Computed values

crystal; space group; system; functional; remark; bulk modulus K [GPa]; experimental value
TiAgGe2; P4/nmm; -; r2SCAN; -; 115; -
Sc₄AlSiNO₈; P2₁/c; -; HSE06; -; 164; -
BeCdO₂; I4̄2d; -; HSE06; -; 153; -
Co2ZnGa; I4/mmm; -; PET-OMat-S (machine-learned potential); -; 135; -
AsSeI; C2/m; -; rVV10; -; 24; -
La₃Fe₂Ge₂; Immm; -; PBEsol; -; 79; -
LaSH; P6̄m2; -; WC; -; 87; -
Mg5Pd4Pt; P4/mmm; -; MACE-MPA-0 (machine-learned potential); doubtful: it relaxed to a cell whose proportions differ from the given one's by over 8%; 92; -
Sr₆CSeCl₆; P4/mmm; on the lattice of Sr6CTeCl6; SevenNet-0 (machine-learned potential); -; 31; -
Al3NbMo4; P4/mmm; -; PET-OMat-S (machine-learned potential); -; 163; -
Fe₂NiPd; P4/mmm; -; r2SCAN; -; 182; -
BaAl4O7; C2/c; -; MACE-MPA-0 (machine-learned potential); -; 95; -
MnSi; Pm3̄m; -; r2SCAN; doubtful; 257; MnSi (P213): bulk modulus 167 GPa (X-ray diffraction in a diamond anvil cell)
Sc₃NbMn₄; Pmmm; -; MACE-MPA-0 (machine-learned potential); -; 58; -
In₃Al₄AsP₆; R3m; -; PET-OMAD-S (machine-learned potential); -; 72; -
CoPt4Ni3Si4; Pm; -; SevenNet-0 (machine-learned potential); -; 210; -
HfWSiGe; P21/m; -; PET-OMat-S (machine-learned potential); doubtful: it relaxed to a cell whose proportions differ from the given one's by over 8%; 154; -
SrWO₄; I4₁/amd; on the lattice of BaWO4; r2SCAN; -; 29; unstrained SrWO4 (scheelite, I41/a): bulk modulus 63 GPa (powder, ADXRD in diamond-anvil cell)
CsPtF6; R-3m; -; PBEsol; -; 16; -
Rh₇Co; Fm3̄m; -; PET-OMat-S (machine-learned potential); not the ground state; 223; -
MgGeTeO₆; P312; -; r2SCAN; -; 140; -
ZnGa₄As₄S; R3m; -; PET-OMAD-S (machine-learned potential); -; 65; -
CoRhAs₂; Pmn2₁; -; PET-OMat-S (machine-learned potential); -; 148; -
TaZrSe₂; P6₃/mmc; -; HISS; -; 102; -